Calculated properties

We ran PET-OMAD-S (machine-learned potential) on SnGeSSe (R3m) (remark: without LO-TO splitting) and found that its highest zone-center phonon frequency is 220 cm-1.
When the rubidium silver selenide RbAgSe (P4/nmm) (on the lattice of RbNaSe) is calculated with HSE06, the theoretical band gap is 1.4 eV.
We ran HSE06+BSE on ScSbO4 (P21/c) and found that its refractive index at 589 nm with excitons is 2.060.
When the lutetium cobalt iridium germanide LuCoIrGe2 (I-4m2) is calculated with r2SCAN, the bulk modulus is 159 GPa.
We ran PBEsol on Cu2MgSiS4 (I-42m) and found that its elastic Debye temperature is 371.6 K.
When delafossite AgAlO2 (R-3m) (at 6 GPa) is calculated with vdW-DF, the volume is 11 Å³/atom. Experiment gives AgAlO2 (P63/mmc) at ambient pressure a volume of 11.09 Å³/atom (diffraction).
We ran PET-MAD-S 1.6 (machine-learned potential) on Ta2Sn intermetallic (I4/mmm) and found that its volume is 19 Å³/atom.
We ran r2SCAN+D3(BJ) on AtCl3 (Cmc21) (+3.6% shear strain between [100] and [001]) (remark: without LO-TO splitting) and found that its highest zone-center phonon frequency is 319 cm-1.
When PbGe2SeTe2 (P3m1) is calculated with LDA, the bulk modulus is 44 GPa.
We ran PBE0 on BSi2As (I-42d) (-0.75% biaxial strain in the (001) plane) (remark: doubtful) and found that its theoretical smallest direct gap is 1.274 eV.
When the aluminum boride Al2B (R-3m) is calculated with r2SCAN+D3(BJ), the formation energy is 0.0 eV/atom.
We ran N12 on CsK2F3 (P-3m1) and found that its shear modulus (Hill average) is 14.91 GPa, its Young's modulus (Hill average) is 37.97 GPa, its elastic constant C11 is 46.40 GPa, its elastic constant C12 is 17.52 GPa and its elastic constant C13 is 19.58 GPa.
When RuIr2Ag intermetallic (P3m1) is calculated with r2SCAN, the density of states within about 0.2 eV of the Fermi level is 1.124 states/eV per atom and the mean Fermi velocity is 3.519 10⁵ m/s.
We ran HSE06 on Sr4Se2BrCl3 (Cm) and found that its theoretical smallest direct gap is 4.483 eV.
We ran PBEsol on ordered In0.875Al0.125Sb (R3m) and found that its volume is 34 Å³/atom.
We ran PBEsol on RbSnInBr4Cl2 (C2) (-0.8% biaxial strain in the (001) plane) (remark: without LO-TO splitting) and found that its highest zone-center phonon frequency is 232 cm-1.
When Sc2S (P63/mmc) is calculated with PBEsol, the resistivity from phonons at 300 K (in the basal plane) is 87.07 μΩ cm, the resistivity from phonons at 300 K (along c) is 60.70 μΩ cm, the electron-phonon coupling constant λ is 0.542 and the electrons' mean free path at 300 K is 1.819 nm.
We ran PET-OMat-S (machine-learned potential) on AgInSiTe4 (I-4) and found that its formation energy is -0.2 eV/atom.
When POF (P2_1) is calculated with LDA, the theoretical smallest direct gap is 3.873 eV.
We ran PBEsol on monteponite (CdO) and found that its volume is 13 Å³/atom. In experiments on it, the volume is 12.94 Å³/atom (diffraction).
When eta-AuSn4 (Ccce) (-1.6% biaxial strain in the (010) plane) is calculated with SevenNet-l3i5 (machine-learned potential) (remark: without LO-TO splitting), the highest zone-center phonon frequency is 117 cm-1.
We ran HISS on the magnesium zinc oxide Mg2Zn5O7 (R3m) and found that its theoretical smallest direct gap is 3.700 eV.
When Cs2SrMgBi2 intermetallic (P-4m2) is calculated with AM05, the formation energy is -0.6 eV/atom.
We ran r2SCAN on HfSeTe (F-43m) (remark: without LO-TO splitting) and found that its highest zone-center phonon frequency is 200 cm-1.